Simulation summary

Compound  Symmetry  Case  Theory  Remark  Result  expt.
ZrIrCu  Cmcm  (100) facet, 8.4 Å film  HSE03  -  theoretical electronic band gap 0.00 eV  -
Hf2NbGa  P4/mmm  (110) surface, 9.7 Å film  PET-MAD-S 1.6 (machine-learned potential)  -  surface energy per unit area 1.95 J/m²  -
BaIr2PdGa4  R-3m  neutral Ga monovacancy (13-fold site), 32-atom cell, from the pure elements  PET-OMAD-S (machine-learned potential)  -  defect formation enthalpy ΔH_f 1.94 eV  -
Ca3SeC3  P-6m2  -  MACE-MPA-0 (machine-learned potential)  -  B_0 62 GPa  -
VMoP2  P-3m1  neutral P-on-Mo antisite, 36-atom cell  DFT (PBEsol)  -  average DOS within approximately ±0.4 eV of the Fermi level 0.484 states/eV per atom  -
BaCu2In  R-3m  (11-20) facet, 4.5 Å film  DFT (r2SCAN)  -  average DOS within approximately ±0.2 eV of the Fermi level 0.873 states/eV per atom  -
In4GaTe3Se2  R-3m  (11-20) surface, 8.4 Å film  SG4  doubtful: it includes the strain energy of another functional's geometry  surface energy per unit area 0.33 J/m²  -
TaWN2  P3m1  Se substituting for N (next to 4 W), 6.25% Se  r²SCAN+SOC  doubtful: the cells may differ in a second way, such as a distortion that only some of them made, so their differences needn't come from the stated change  average DOS within approximately ±0.4 eV of the Fermi level 0.373 states/eV per atom  -
Pt3Au2Cu4  C2/m  (100) facet, 8.0 Å film  DFT (r2SCAN)  -  average DOS within approximately ±0.2 eV of the Fermi level 0.514 states/eV per atom  -
ε-Fe3Ge  -  (10-10) facet, 4.4 Å film  DFT (PBEsol)  -  average DOS within approximately ±0.2 eV of the Fermi level 1.065 states/eV per atom; spin polarization near the Fermi level -41.91 %; highest spin moment of any atom 2.371 μB  -
LaAgSeTe  R-3m  -  r²SCAN+rVV10  -  m_h* (harmonic average over directions) 0.722 m_0  -
NbAu4  I4/mmm  (101) facet, 5.7 Å film  DFT (PBEsol)  -  average DOS within approximately ±0.2 eV of the Fermi level 0.502 states/eV per atom  -
Ba4Mo2SO7  C2/m  -  PET-MAD-S 1.6 (machine-learned potential)  -  B_0 110 GPa  -
SrV3O8  C2/m  (110) facet, 9.3 Å film  HISS  -  CBM depth below vacuum 3.79 eV  -
SrReO3  C2/m  Sb substitutional on Re, 1 in 6  DD-r²SCANH  -  theoretical largest energy gap near the Fermi level 2.629 eV; theoretical energy gap between occupied and unoccupied states 2.629 eV  -
WPt6Ni  P4/mmm  neutral Pt monovacancy (next to 8 Pt and 4 W), 32-atom cell  hybrid DFT (HSE06)  doubtful  total magnetic moment per cell 6.141 μB  -
Ge9Si2C  P3m1  P substituting for Si (site 2 of 2), 1 in 6  GFN1-xTB (tight binding)  -  average DOS within approximately ±0.4 eV of the Fermi level 0.175 states/eV per atom  -
zircon-type ZrSiO4  -  C substitutional on Si, 1 in 6  B3PW91  -  theoretical largest energy gap near the Fermi level 6.215 eV; theoretical energy gap between occupied and unoccupied states 6.215 eV  undoped ZrSiO4 (I41/amd): band gap = 7.1 eV (estimate from synchrotron-excited luminescence spectra)
α2-trititanium aluminide  -  (10-10) facet, 14.8 Å film  LAK  doubtful: it includes the strain energy of another functional's geometry  surface energy per unit area 2.25 J/m²  -
CdCl2-type nickel dioxide  -  2D sheet, 3 layers  r²SCAN+D3(BJ)  -  IP 8.54 eV  -
InTeS2  R-3m  (11-20) surface, 3.8 Å film  hybrid DFT (HSE06)  -  IP 5.73 eV  -
Ba2ScTiO6  Fm-3m  neutral Ba monovacancy, 30-atom cell, from the pure elements  DFT (r2SCAN)  -  defect formation enthalpy ΔH_f 9.86 eV  -
La2BiS  R-3m  -  HISS  -  average DOS within approximately ±0.4 eV of the Fermi level 0.352 states/eV per atom  -
Ba3Au2Zn2P4  P-3m1  neutral P-on-Au antisite, 33-atom cell, from the pure elements  r²SCAN+SOC  doubtful: it includes the strain energy of another functional's geometry  defect formation enthalpy ΔH_f 1.23 eV  -